- orthorhombic MgGeN2: GW (G₀W₀@r2SCAN) calculated E_gap 4.63 eV [measured: MgGeN2 (Pna21): band gap = 4.28 eV (film, optical transmittance)]
- CeAg3I8 (space group R-3m): r2SCAN+rVV10 calculated E_gap 0.00 eV
- AgPb2PuO6 (space group R3): r2SCAN meta-GGA calculated E_gap 1.34 eV
- Mn6O5F7 (space group P1): HSE06 hybrid DFT calculated E_gap 1.79 eV
- Ag2In2SiS6 (space group Cc): HSE06 hybrid DFT calculated E_gap 2.12 eV [measured: band gap = 2.41 eV (monoclinic)]
- Ba2LaSbO6 (space group R-3): HSE06 hybrid DFT calculated E_gap 5.86 eV
- PbAl12O19 (space group P63/mmc): HSE06 hybrid DFT calculated E_gap 5.78 eV
- Ni6Pt2Ge (space group C2/m): HSE06 hybrid DFT calculated E_gap 0.00 eV
- Cr(SeO3)2 (space group P21/c): HSE06 hybrid DFT calculated E_gap 1.93 eV
- Nb2V2Mo3 (space group C2/m): r2SCAN meta-GGA calculated E_gap 0.00 eV
- NaInSnS4 (space group I-4): HSE06 hybrid DFT calculated E_gap 3.18 eV [measured: NaInSnS4 (hexagonal): band gap = 2.4 eV]
- PtCu5Al6 (space group Immm): r2SCAN meta-GGA calculated E_gap 0.00 eV